Computed values

Calculations on B2 MgAg (pressurized to 2 GPa) with DFT-PBEsol yield an average volume per atom of 17.2 Å³/atom. In experiments on MgAg (Pm-3m) at ambient pressure, the volume is 18.16 Å³/atom (diffraction).
Calculations on HfSn$_{2}$PtSe$_{8}$ (C2/m) with rSCAN yield a directional harmonic mean hole mass ⟨1/m$_{h}$*⟩⁻¹ of 0.649 mₑ.
With DFT-PBEsol, we obtain for CuCrO2 (C2/m) (+2.4% uniaxial strain along [001]) a largest local spin magnetic moment μ$_{spin}$ of 2.641 μ_B, an E$_{strain}$ of 3.991 meV per atom and a longitudinal stress in uniaxial tension (+) or compression (−) of 5.627 GPa. Experimentally, unstrained CuCrO2 (R-3m) has an ordered moment of 2.8 μB (single crystal, for Cr, 5 K, neutron diffraction).
Calculations on ordered Zr$_{0.6}$Ti$_{0.4}$N (C2/m) with DFT-PBE yield an average volume per atom of 11.2 Å³/atom.